Computed values

LaTi2Ni (space group P4/mmm), at the lattice parameters of LaSc2Ni; GGA-PBEsol; resistivity times mean free path, ρλ (in the basal plane) 9.642 10⁻¹⁶ Ω m²; resistivity times mean free path, ρλ (along c) 12.57 10⁻¹⁶ Ω m²
Se2S (space group C2), -0.5% isotropic strain within the (010) plane; HSE06+D3; lattice constant a 7.768 Å; lattice constant b 4.783 Å; lattice constant c 4.690 Å; density 3.621 g/cm³; mean distance to the nearest neighbour 2.200 Å; shortest distance from Se to its first shell of neighbours 2.200 Å
HfZrMo2 (space group Fm-3m), at the lattice parameters of HfTaMo2; LDA (remark: doubtful: the average over energy may be far from the value at the Fermi level itself, and can even change the other way); density of states within about 0.2 eV of the Fermi level 1.450 states/eV per atom
PtHgF6 (space group R-3); r²SCAN; density 7.485 g/cm³; mean distance to the nearest neighbour 1.989 Å; lattice constant a 5.127 Å; lattice constant c 14.90 Å; mean distance from the Pt site to its 6 nearest neighbours 1.943 Å [expt.: density = 7.55 g/cm³ (LiSbF6 type, powder), a = 5.13, c = 14.81 Å (LiSbF6 type, powder)]
NbRh3Ga2 (space group P4/mmm); r²SCAN; lattice constant a 2.912 Å; lattice constant c 10.05 Å; density 10.54 g/cm³; mean distance to the nearest neighbour 2.612 Å
Ti4Si2CN (space group P-3m1); GGA-PBEsol; lattice constant a 2.986 Å; lattice constant c 12.75 Å; density 4.616 g/cm³; mean distance to the nearest neighbour 2.225 Å
TiS2Br2 (space group C2/m); r²SCAN+D3(BJ)-ATM (remark: doubtful); mean electronic relative permittivity 5.889; long-wavelength refractive index (mean over directions) 2.427
Cd2HgZnSe4 (space group I-4); sX-LDA; calculated band gap 1.12 eV
CsSrBiBr6 (space group P312), +0.8% isotropic strain within the (11-20) plane; GGA-PBEsol (remark: without LO-TO splitting); top optical phonon 160 cm⁻¹
wurtzite ZnO (space group P63mc), -2% biaxial strain in the (10-10) plane; PBEsol+U (remark: without LO-TO splitting); top optical phonon 565 cm⁻¹ [expt.: ZnO (P63mc): highest zone-centre phonon = 552 cm⁻¹ (the silent B1 mode, at 10 K, by inelastic neutron scattering, on a single crystal)]
Zr3Hf2TiGe2Si (space group Amm2); PET-OMat-S (machine-learned potential); bulk modulus 125 GPa
YFeB2O6 (space group R-3); DSH (remark: not the ground state); net moment 0.50 μB per atom